{"formula": "TiSn2S2Se4", "sg": "C2/m", "case": "sheet, 2 layers", "xc": "HISS", "calculated minimum direct band gap [eV]": 1.510}
{"formula": "KHBr2", "sg": "I4/mcm", "case": "(100) slab, 10.9 Å thick film", "xc": "HISS+SOC", "calculated minimum direct band gap [eV]": 5.938}
{"formula": "Na2MgSnSe4", "sg": "I-4", "case": "(100) slab, 17.2 Å thick film", "xc": "DFT (LDA)", "calculated minimum direct band gap [eV]": 1.433}
{"formula": "CaPtAs", "sg": "Pmc21", "case": "(110) slab, 11.7 Å thick film", "xc": "DFT-HSE06", "calculated minimum direct band gap [eV]": 0.614}
{"formula": "SbAsTe3", "sg": "C2/m", "case": "sheet, 1-layer", "xc": "HSE06+D3", "calculated minimum direct band gap [eV]": 0.747}
{"formula": "CsAuSe3", "sg": "C2/c", "case": "(100) slab, 9.1 Å thick film", "xc": "HISS", "calculated minimum direct band gap [eV]": 2.531}
{"formula": "CdHgZnS3", "sg": "P21", "case": "(100) surface, 18.1 Å film", "xc": "DFT-r2SCAN", "calculated minimum direct band gap [eV]": 1.575}
{"formula": "sodium tin bromide", "sg": "Cmc21", "xc": "DFT-HSE06", "calculated minimum direct band gap [eV]": 3.195, "hole eff. mass (directional harmonic avg.) [m_e]": 1.221}
{"formula": "Rb2SnZn2Te4", "sg": "C2/m", "xc": "HISS+SOC", "calculated minimum direct band gap [eV]": 1.524}
{"formula": "K3InBr4", "sg": "I4/mmm", "case": "(100) slab, 6.5 Å thick film", "xc": "HSE03", "calculated minimum direct band gap [eV]": 3.722}
{"formula": "Ag2HgGeSe3Te", "sg": "Cm", "case": "(010) surface, 12.6 Å film", "xc": "HSE12", "calculated minimum direct band gap [eV]": 1.664}
{"formula": "copper indium telluride", "sg": "Pmn21", "experimental value": "CuInTe2 (I-42d): band gap 0.97 eV (single crystal, 300 K, direct, n-type, In-annealed, optical absorption); CuInTe2 (chalcopyrite, I-42d): hole mass 0.158 m_e (split-off, optical)", "xc": "DFT-HSE06", "calculated minimum direct band gap [eV]": 0.337, "hole eff. mass (directional harmonic avg.) [m_e]": 0.394}
{"formula": "indium phosphide", "sg": "P42/mnm", "case": "(100) slab, 10.8 Å thick film", "experimental value": "bulk InP (F-43m): band gap 1.29 eV (298 K)", "xc": "r2SCAN+D3(BJ)-ATM", "calculated minimum direct band gap [eV]": 1.531}
{"formula": "SrY2F8", "sg": "C2", "case": "(001) slab, 15.4 Å thick film", "xc": "TM", "calculated minimum direct band gap [eV]": 6.236}
{"formula": "Hf3Zr2S2Se8", "sg": "Cm", "xc": "HSEsol+SOC", "calculated minimum direct band gap [eV]": 1.132}
{"formula": "γ-indium monoselenide", "experimental value": "smallest direct gap 1.35 eV (rhombohedral)", "xc": "HSE06@PBE", "calculated minimum direct band gap [eV]": 0.995}
{"formula": "Pb4S2SeTe", "sg": "R-3m", "case": "(10-10) slab, 5.0 Å thick film", "xc": "HSE12", "calculated minimum direct band gap [eV]": 1.642}
{"formula": "Al3AsSb2", "sg": "I-4m2", "case": "(100) slab, 4.3 Å thick film", "xc": "DFT-HSE06", "calculated minimum direct band gap [eV]": 2.033}
{"formula": "strontium molybdate", "sg": "Cmcm", "case": "(100) slab, 3.8 Å thick film", "xc": "HSE12", "calculated minimum direct band gap [eV]": 6.528}
{"formula": "CoAsO4", "sg": "C2/m", "xc": "HSE06+D3", "calculated minimum direct band gap [eV]": 4.543}
{"formula": "ScSiSe3", "sg": "R-3", "case": "sheet, 2 layers thick", "xc": "HSE06+D3(BJ)", "calculated minimum direct band gap [eV]": 2.203}
{"formula": "HgGaSbTe", "sg": "R3m", "case": "(11-20) surface, 11.1 Å film", "xc": "DFT (LDA)", "calculated minimum direct band gap [eV]": 0.521}
{"formula": "Ga3NPAs", "sg": "Imm2", "case": "(100) slab, 7.4 Å thick film", "xc": "DFT-PBEsol", "remark": "doubtful: the gap is so narrow that the bands may be crossed or inverted", "calculated minimum direct band gap [eV]": 0.033}
{"formula": "Sb2SeTe2", "sg": "P2/m", "case": "sheet, 3 layers thick", "experimental value": "bulk Sb2SeTe2 (alloy, R-3m): band gap 0.24 eV (300 K, infrared transmission)", "xc": "HSE06+D3", "calculated minimum direct band gap [eV]": 0.625}